Computed values

formula; symmetry; case; theory; remark; result; expt.
MgSc2ZrO6; P21/c; -; hybrid DFT (HSE06); -; calculated minimum direct energy gap 5.796 eV; -
Mg₃P₂; No. 224; -; GW (G₀W₀@PBE); -; calculated minimum direct energy gap 1.834 eV; Mg3P2 (Ia-3): band gap 1.6 eV (approximate value)
TiSnSi₂O₈; No. 47; -; WC; doubtful: it includes the strain energy of another functional's geometry; E_f -2.40 eV per atom; -
rock-salt SrS; -; -; DFT (LDA); -; calculated minimum direct energy gap 2.617 eV; smallest direct gap 4.83 eV (NaCl structure, 2 K, at X)
Sn₂S₃Se; No. 26; [010] axis strained uniaxially by +2.4%; HSE06@PBE; -; calculated band gap E_g 1.24 eV; -
PbGeSi₄; No. 156; -; RPBE; -; average volume per atom 24.6 Å^3/atom; -
PdSr₂O₃; No. 71; -0.75% equibiaxial strain in (100); DFT-PBE; -; lowest zone-center optical phonon frequency (negative if imaginary) -152.3 cm^-1; -
cubic ZrBaO₃; -; under 8 GPa pressure, initially orthorhombic Amm2; HSE06@PBE; -; calculated minimum direct energy gap 5.332 eV; ZrBaO3 (cubic perovskite, Pm-3m) at ambient pressure: smallest direct gap 4.89 eV (UV-visible transmittance)
Al₂Ru; No. 139; -; AM05; doubtful: it includes the strain energy of another functional's geometry; E_f -0.65 eV per atom; -
Au; Fm-3m; -; DFT (LDA); -; average volume per atom 16.5 Å^3/atom; volume 16.88 Å³/atom (293 K, diffraction)
InGaTe2; I222; -0.8% biaxial strain in the (001) plane; DFT-PBE; -; "a-axis lattice constant 6.953 angstrom; length of lattice vector b 8.329 angstrom; unit-cell edge length c 8.555 angstrom; density 5.896 g/cm3; mean nearest-neighbor separation 2.902 angstrom; shortest Te–X distance (X in the first shell) 2.690 angstrom"; -
Ti₂HfPb₃O₉; No. 123; -; DFT-PBEsol; -; "density 9.043 g/cm3; mean nearest-neighbor separation 2.126 angstrom; a-axis lattice constant 4.007 angstrom; unit-cell edge length c 11.89 angstrom; average Hf-site bond length (6 nearest neighbors) 2.036 angstrom"; -